DFT results

tetragonal CrPd8 (space group I4/mmm), ferromagnetic (110) sheets with alternating magnetization by DFT-PBEsol -> average DOS within approximately ±0.4 eV of the Fermi level 1.353 states/eV per atom, highest spin magnetic moment among all atomic sites 2.540 μB, E − E(FM start) -0.11 meV per Cr atom
CaIrO3 (space group P6322), +0.5% biaxial strain in the (0001) plane by hybrid DFT (HSE06) -> computed Eg 0.0 eV; vs experiment: unstrained CaIrO3 (post-perovskite, Cmcm): band gap = 0.34 eV (resistivity)
TiWAl10 (space group P312), +0.5% biaxial strain in the (0001) plane by DFT-PBEsol (remark: doubtful) -> highest spin magnetic moment among all atomic sites 0.298 μB
ZrBi2Sb (space group Cmc21) by BEEF-vdW (remark: doubtful: it includes the strain energy of another functional's geometry) -> enthalpy of formation -0.2 eV/atom
orthorhombic Rh3Co13 (space group Cmm2) by DFT (r2SCAN) -> total magnetic moment per atom 1.6 μ_B/atom
trigonal Ga4P2AsSb (space group P3m1) by SevenNet-l3i5 (machine-learned potential) -> elastic stiffness c44 26.05 GPa, Poisson's ratio (Hill) 0.283, Vickers hardness predicted by an empirical model 4.479 GPa, vL (polycrystal) 4.545 km/s, isotropic aggregate VS 2.499 km/s, Debye temperature from elastic wave velocities 289.6 K
trigonal In2ZrCl6 (space group P-3m1) by DD-RSH-CAM -> computed Eg 4.2 eV
CrTi2SiC4 (space group P3m1) by hybrid DFT (HSE06) -> highest spin magnetic moment among all atomic sites 2.324 μB
monoclinic Ti4PbSiN2 (space group P2/m) by PBEsol+DMFT -> maximum dynamically screened moment of a d shell in the paramagnetic state 0.162 μB, largest instantaneous d-shell magnetic moment 1.569 μB, quasi-particle mass in units of the bare band mass 1.200
Nb6GaSn (space group Pm-3) by AM05 -> average volume per atom 18 Å3/atom
orthorhombic Al8SiCN4S2 (space group Amm2), uniaxial [100] strain of -1.5% by MACE-MPA-0 (machine-learned potential) -> strain energy 1.324 meV per atom, stress along the uniaxial loading direction (positive for tension) -2.030 GPa
V6PdGa (space group Pm-3) by DFT (r2SCAN) -> enthalpy of formation -0.2 eV/atom